We ran r2SCAN on a (110)-oriented surface of cubic CoFeMn₂ (space group F4̄3m) (remark: on (110), nearest to Fe) and found that its energy barrier for dissociating gaseous H₂ on the surface (r²SCAN) is 0.033 eV.
When a (201)-oriented surface of orthorhombic Nd₄PbTe₃ (space group Cmmm) is calculated with r2SCAN (remark: on (201), N next to Nd, H to Nd and Pb), the activation barrier Ea for NH₃(ads) dissociation calculated with the r2SCAN functional is 1.42 eV, the energy barrier for dissociating gaseous NH₃ on the surface (r²SCAN) is 0.47 eV, the energy of dissociatively adsorbed NH₃ with adjacent fragments, using the r²SCAN functional is -0.20 eV and the r2SCAN TS energy for NH₃ dissociation relative to the gas-phase molecule and clean surface is 0.467 eV.
When cubic NaO₆Re₂ (space group Fm3̄m) is calculated with r2SCAN, the calculated band gap Eg is 0.00 eV.
We ran r2SCAN on orthorhombic FeGa₃Mn₂ (space group Cmce) and found that its largest local moment is 3.40 Bohr magnetons, its magnetisation μ0M is 0.00 T, its unsigned degree of spin polarisation at EF is 0.00 % and its energy by which FM order is favored over the best competing order is -79 meV per magnetic atom.
We ran r2SCAN on orthorhombic AgInTi₄ (space group Cmmm) and found that its atomic volume is 17.8 Å3/atom.
We ran r2SCAN+rVV10 on the (110) surface of CuAlTe2 (space group I-42d) and found that its electron affinity Eea calculated with a semilocal XC functional is 3.31 eV and its semilocal ionization energy is 4.98 eV.
We ran HSE06 on cubic MgSe₄Sm₂ (space group Fd3̄m) (remark: 4f levels left out) and found that its calculated lowest direct bandgap is 1.92 eV.
When Ba6AgO2 (space group C2/c) is calculated with r2SCAN+rVV10, the formation energy is -1.26 eV per atom.
When a (011)-oriented surface of triclinic ordered As₂Te₀.₇₅S₂.₂₅ (space group P1̄) is calculated with r2SCAN+rVV10, the electron affinity Eea calculated with a semilocal XC functional is 4.93 eV and the semilocal ionization energy is 5.56 eV.
We ran r2SCAN+rVV10, against HSE06's band edges on Ge on Te's site in Zn5Te4Se (space group P3m1) and found that its acceptor charge transition level referenced to the VBM is 0.59 eV and its deepest defect level measured from the nearest band edge is 0.59 eV.
We ran r2SCAN on bcc Au and found that its formation energy is 0.02 eV per atom.
When the (10-11) surface of Mo15S19 (space group P63/m) is calculated with r2SCAN, the surface energy σ is 0.45 J/m².
When a (100)-oriented surface of cubic BaO₃Ti (against: water) is calculated with band alignment (HSE06, as a correction to r2SCAN+rVV10) (remark: from the mean of two faces 4.0 eV apart; the crystal distorts in a learned potential), the CBM energy above the H⁺/H₂ level at pH 7 (HSE06) is 1.62 eV, the VBM offset below the O₂/H₂O redox level at pH 7 (HSE06) is 0.40 eV and the lesser of the available HER and OER overpotentials in neutral water at the HSE06 level is 0.40 eV.
We ran HSEsol on Mg8Cd7GeSe8S8 (space group Cm) and found that its net magnetization is 0.00 μB/atom.
When monoclinic KLiO₅Si₂ (space group P2₁) is calculated with r2SCAN+rVV10, the compression modulus is 47 GPa.
We ran HSEsol on Ca7Ag16PdTe16 (space group C2/m) and found that its calculated band gap Eg is 0.59 eV.
We ran r2SCAN on Ni2P (space group P-62m) and found that its ρ is 7.54 g cm⁻³, its formation energy with respect to competing phases is 33 meV atom⁻¹, its cohesive energy of the solid is 4.72 eV per atom and its DOS(EF) is 0.64 per eV per atom. Experiment gives it a density of 7.33 g/cm³ (300 K).
When trigonal O₈Rb₃ScV₂ (space group P3̄m1) is calculated with r2SCAN+rVV10, the conduction-band density of states effective mass is 2.47 mₑ, the density of states effective mass of holes mdh is 10.69 mₑ, the smallest splitting between the lowest and next conduction bands near the conduction band minimum is 0.00 eV, the electron effective mass in the lightest direction is 1.19 mₑ, the maximum directional electron effective mass is 3.46 mₑ and the absolute CBM offset between spin channels is 0.00 eV.
We ran r2SCAN on the (001) surface of Sr2Pd6Ge (space group C2/m) and found that its surface energy σ is 0.97 J/m².
We ran r2SCAN on a (101̄)-oriented surface of monoclinic C₃O₂Ti₆ (space group C2/m) and found that its vacuum work function is 3.17 eV.
When monoclinic B₄C (space group Cm) is calculated with DD-RSH-CAM, the calculated DD-RSH-CAM Eg(min. direct) − Eg(fundamental) is 0.32 eV.
When tetragonal In₄LiRh (space group I4/mcm) is calculated with r2SCAN+rVV10, the atomic volume is 20.4 Å3/atom.
When cubic GaRuV₆ (space group Pm3̄) is calculated with r2SCAN, the shear modulus is 91 GPa and the Young's modulus E is 239 GPa.
When interstitial Ni in Ga4Sb3As (space group P-43m) is calculated with the study of a defect (r2SCAN+rVV10, against HSE06's band edges), the defect formation energy E_f (EF at midgap, most favorable chemical potentials) is 1.84 eV and the interstitial formation energy at mid-gap (elemental reference) is 1.31 eV.
When monoclinic BIn₇La₂₄O₄₈ (space group Cm) is calculated with r2SCANh, the formation energy is -3.25 eV per atom.
We ran HSE06 on GeO (space group P212121) and found that its net magnetization is 0.00 μB/atom.
We ran r2SCAN on orthorhombic CGaHf₃ (space group Cmcm) and found that its shear modulus is 111 GPa and its Young's modulus E is 269 GPa.
When the (210) surface of ScHfOs2 (space group Fm-3m) is calculated with r2SCAN, the surface energy σ is 2.83 J/m².
We ran r2SCAN+rVV10 on γ-B and found that its atomic volume is 7.0 Å3/atom. As measured, B (R-3m) has a volume of 7.84 Å³/atom (297 K, diffraction).
We ran r2SCAN on BaOsB (space group P4/nmm) and found that its ρ is 7.14 g cm⁻³, its formation energy with respect to competing phases is -2 meV atom⁻¹, its cohesive energy of the solid is 5.67 eV per atom and its DOS(EF) is 0.78 per eV per atom.
When Zr7Ti(P2O7)8 (space group P-1) is calculated with PBE0, the net magnetization is 0.00 μB/atom.
We ran r2SCAN0 on LaZn8Ti7F48 (space group R-3) (remark: the magnetic order is undecided) and found that its net magnetization is 0.02 μB/atom.